First-principles data

Ni2PtCu2Al5 (R-3m) / r2SCAN / cell volume per atom 12.8 Å^3/atom
CsTa12Ge3C6Cl6 (P-62m, hexagonal) / r2SCAN / cell volume per atom 17.5 Å^3/atom
Hf5Ta2C6O2 (R-3m, rhombohedral) / r2SCAN / cell volume per atom 12.1 Å^3/atom
BaAgSb (P6_3/mmc, hexagonal) / HSEsol / cell volume per atom 30.6 Å^3/atom; vs observed: volume 30.99 Å³/atom (diffraction)
Ga2Te3 (P42/mnm) / r2SCAN+rVV10 / cell volume per atom 31.9 Å^3/atom
double perovskite Ba2YSbO6 / r2SCAN / cell volume per atom 15.0 Å^3/atom
NaLiMg2Zn4Ga2O10 (P21) / r2SCAN / cell volume per atom 11.8 Å^3/atom
Ac2ZnO4 (Pnma, orthorhombic) / HSE06 / cell volume per atom 18.8 Å^3/atom
V4Mo3Tc (I4/mmm, tetragonal) / r2SCAN / cell volume per atom 14.1 Å^3/atom
VFe6Si6 (Immm) / r2SCAN / cell volume per atom 12.1 Å^3/atom
ordered Hg0.6Cd0.4BeTe2 (Pna2_1, orthorhombic) / r2SCAN+rVV10 / cell volume per atom 27.7 Å^3/atom
CsTa5W2Si14N28 (Pm, monoclinic) / r2SCAN / cell volume per atom 13.6 Å^3/atom